Simulation summary

1. CaH<sub>12</sub>O<sub>6</sub>Cl<sub>2</sub> (#150): HISS theoretical largest eigenvalue gap in the neighborhood of the Fermi level 7.166 eV, theoretical highest occupied to lowest unoccupied eigenvalue gap 7.166 eV
2. Ag<sub>2</sub>AsOF<sub>5</sub> (#44), Se<sub>O</sub>, substitution level 1/4: PBEsol theoretical largest eigenvalue gap in the neighborhood of the Fermi level 0.878 eV, theoretical highest occupied to lowest unoccupied eigenvalue gap 0.878 eV
3. ordered Cd<sub>0.125</sub>Hg<sub>0.75</sub>Zn<sub>0.125</sub>S (#111), Va<sub>Hg</sub><sup>×</sup> (site 1 of 3), supercell of 32 atoms: HSE06 theoretical largest eigenvalue gap in the neighborhood of the Fermi level 1.102 eV, theoretical highest occupied to lowest unoccupied eigenvalue gap 0.000 eV
4. YSc2AlN4 (Cmmm), P substituting for N (next to 1 Al, 4 Sc and 1 Y), 1 in 16: DSH theoretical largest eigenvalue gap in the neighborhood of the Fermi level 1.046 eV, theoretical highest occupied to lowest unoccupied eigenvalue gap 1.046 eV
5. CdZn3Se2Te2 (Pmm2): LDA theoretical largest eigenvalue gap in the neighborhood of the Fermi level 0.483 eV, theoretical highest occupied to lowest unoccupied eigenvalue gap 0.483 eV
6. beta-indium monoselenide (#194): RS-DDH theoretical largest eigenvalue gap in the neighborhood of the Fermi level 1.320 eV, theoretical highest occupied to lowest unoccupied eigenvalue gap 1.320 eV; vs measured: band gap = 1.34 eV (12 K, photoluminescence)
7. Zn<sub>4</sub>Cd<sub>2</sub>S<sub>3</sub>Te<sub>3</sub> (#156), In<sub>Cd</sub> (next to 3 S and 1 Te), substitution level 1/8: HSE06 theoretical largest eigenvalue gap in the neighborhood of the Fermi level 0.392 eV, theoretical highest occupied to lowest unoccupied eigenvalue gap 0.000 eV
8. vanadyl molybdate (#85), Fe<sub>V</sub>, substitution level 1/4: revPBE0 (remark: doubtful) theoretical largest eigenvalue gap in the neighborhood of the Fermi level 2.449 eV; vs measured: undoped VMoO5 (P4/n): optical gap = 0.9 eV (direct allowed extrapolation, lower of two edges, photoacoustic spectroscopy)
9. Pb<sub>2</sub>MgS<sub>2</sub>Se (#139), Pb<sub>i</sub><sup>×</sup>, supercell of 30 atoms: PBEsol theoretical largest eigenvalue gap in the neighborhood of the Fermi level 0.364 eV, theoretical highest occupied to lowest unoccupied eigenvalue gap 0.183 eV
10. Ni<sub>4</sub>ZrHf<sub>2</sub>Sb<sub>4</sub> (#121), Sb<sub>i</sub><sup>×</sup>, supercell of 33 atoms: PBEsol theoretical largest eigenvalue gap in the neighborhood of the Fermi level 0.458 eV, theoretical highest occupied to lowest unoccupied eigenvalue gap 0.000 eV
11. KGeO<sub>6</sub>I (#149): DD-RSH-CAM+SOC theoretical largest eigenvalue gap in the neighborhood of the Fermi level 7.454 eV, theoretical highest occupied to lowest unoccupied eigenvalue gap 7.454 eV
12. ordered Cd<sub>0.25</sub>Hg<sub>0.75</sub>S<sub>0.5</sub>Te<sub>0.5</sub> (#38), S<sub>Hg</sub><sup>×</sup> (site 2 of 2), supercell of 32 atoms: HSE06 theoretical largest eigenvalue gap in the neighborhood of the Fermi level 0.686 eV, theoretical highest occupied to lowest unoccupied eigenvalue gap 0.686 eV
13. MgCdHg2Se4 (I-42m), Bi substituting for Hg, 10% Bi: HSE06 theoretical largest eigenvalue gap in the neighborhood of the Fermi level 1.246 eV, theoretical highest occupied to lowest unoccupied eigenvalue gap 0.000 eV
14. ordered In<sub>0.25</sub>Ga<sub>0.75</sub>N (#25), C<sub>N</sub> (next to 2 Ga and 2 In), substitution level 1/16: r²SCAN theoretical largest eigenvalue gap in the neighborhood of the Fermi level 0.572 eV, theoretical highest occupied to lowest unoccupied eigenvalue gap 0.572 eV; vs measured: In0.25Ga0.75N (alloy, wurtzite, P63mc): band gap = 2.71 eV (film, spectroscopic ellipsometry)
15. YBaF<sub>5</sub> (#15): HSE12 theoretical largest eigenvalue gap in the neighborhood of the Fermi level 10.18 eV, theoretical highest occupied to lowest unoccupied eigenvalue gap 10.18 eV
16. ScNaAs<sub>2</sub>O<sub>7</sub> (#5): r2SCAN+D3(BJ) theoretical largest eigenvalue gap in the neighborhood of the Fermi level 4.663 eV, theoretical highest occupied to lowest unoccupied eigenvalue gap 4.663 eV